Simulation summary

Task: estimate the r2SCAN result for N-site S (next to 3 Ca, 2 Hf and 1 Zr) in monoclinic Ca3HfZr2N6 [C2/m] (substituted fraction x = 1/18).
Answer: a-axis lattice constant 14.82 Å, b 3.328 Å, lattice constant c 6.828 Å, mean dopant-site bond length (CN = 6) 2.554 Å and relative change in mean atomic volume 2.638 %

Task: estimate the vdW-DF2 result for W substituting for Fe (site 2 of 2) in FeSi2 [Cmce] (1 in 8).
Answer: substitution energy E_sub 1.99 eV

Q: What does r2SCAN give for an orthorhombic TaNb2Mo3(010) slab [Cmm2] (thickness t = 11.4 Å)?
A: The density of states N(E) averaged over approximately EF ± 0.2 eV is 0.843 states/eV per atom.

Q: What does r2SCAN give for a neutral vacant Se site (next to 1 Cd and 3 Zn) in rhombohedral Cd3Zn4Se7 [R3] (cell size N_atoms = 28)?
A: The calculated widest band gap in the vicinity of the Fermi level is 1.698 eV and the calculated gap between the highest occupied and lowest unoccupied levels is 1.698 eV.

Q: What does MEAM (force field) give for an orthorhombic TiPt5(100) slab [Cmmm] (thickness t = 5.8 Å)?
A: The E_surf is 2.65 J/m2.

Q: What does r2SCAN give for a cubic Mo3Al2C(001) slab [P4132] (thickness t = 3.4 Å)?
A: The work function is 4.17 eV.

Q: What does TM give for a neutral vacant Ge site (next to 4 Si) in monoclinic SnGe5Si8 [Cm] (cell size N_atoms = 42)?
A: The calculated gap between the highest occupied and lowest unoccupied levels is 0.000 eV.

Q: What does HSE06 give for a rhombohedral Ti3Rh4Au(10-10) slab [R-3m] (thickness t = 5.0 Å) (remark: doubtful: it includes the strain energy of another functional's geometry)?
A: The E_surf is 2.02 J/m2.

Q: What does HSE06 give for a monoclinic BaLaAgS3(010) slab [P21/m] (thickness t = 8.5 Å)?
A: The calculated bandgap is 2.75 eV.

Q: What does PBEsol give for Ga3Al2Sb5 [C2]?
A: The a-axis lattice constant is 13.71 Å, the b is 6.130 Å, the lattice constant c is 9.692 Å, the crystal density is 5.029 g cm⁻³, the average distance from each atom to its closest neighbor is 2.650 Å and the cell angle beta (conventional cell) is 135.0 deg.

Q: What does PBEsol give for Ba-site Cs in orthorhombic Ba2LaPd4Sn3 [C222] (substituted fraction x = 1/6)?
A: The density of states N(E) averaged over approximately EF ± 0.4 eV is 0.611 states/eV per atom.

Q: What does HSE06 give for a tetragonal In2Se5(100) slab [I4/m] (thickness t = 10.9 Å)?
A: The calculated bandgap is 2.17 eV.

Q: What does TPSS give for hexagonal NbMoS2Se2 [P-6m2]?
A: The density of states N(E) averaged over approximately EF ± 0.4 eV is 0.491 states/eV per atom.

Q: What does HSEsol+SOC give for the (010) surface of La3GaSi [P21/m] (9.7 Å film) (remark: doubtful: it includes the strain energy of another functional's geometry)?
A: The E_surf is 1.01 J/m2.

Q: What does r2SCAN give for a rhombohedral ordered SrMg0.5Zn0.5(11-20) slab [R3m] (thickness t = 9.5 Å)?
A: The density of states N(E) averaged over approximately EF ± 0.2 eV is 1.015 states/eV per atom.

Q: What does r2SCAN give for a tetragonal BaAu2SnSb(100) slab [I-4m2] (thickness t = 7.1 Å)?
A: The average distance from each atom to its closest neighbor is 2.929 Å, the slab thickness between the outermost nuclei is 5.246 Å and the smallest interatomic separation is 2.731 Å.

Q: What does PBEsol give for neutral Ag on the Cu site (site 3 of 3) in orthorhombic AgCu7 [Cmmm] (cell size N_atoms = 32)?
A: The density of states N(E) averaged over approximately EF ± 0.4 eV is 0.290 states/eV per atom.

Q: What does r2SCAN+D4 give for tetragonal Cu2InAlTe4 [I-4]?
A: The hole eff. mass (directional harmonic avg.) is 0.230 m_e.

Task: estimate the r2SCAN-L result for a neutral Si self-interstitial in monoclinic Ca2Al3Si4 [P21] (cell size N_atoms = 36).
Answer: density of states N(E) averaged over approximately EF ± 0.4 eV 0.376 states/eV per atom

Q: What does PBEsol give for a (110) film of NbPt2 (ca. 10 Å thick, outermost niobium exchanged for hafnium)?
A: The work function is 4.56 eV.

Q: What does TM give for monoclinic Sn2Te5 [C2/m] (remark: doubtful: it includes the strain energy of another functional's geometry)?
A: The ΔEf is -0.11 eV atom⁻¹.

Q: What does PBEsol give for a scheelite SrWO4(101) slab (thickness t = 9.8 Å)?
A: The E_surf is 0.59 J/m2.

Q: What does PBEsol give for a tetragonal Y2Pd2In(100) slab [P4/mbm] (thickness t = 15.3 Å)?
A: The E_surf is 1.47 J/m2.

Q: What does r2SCAN give for cubic Cs2PtF6 [Fm-3m]?
A: The a-axis lattice constant is 9.010 Å.
In the lab, it shows a = 9.055 Å (X-ray powder diffraction).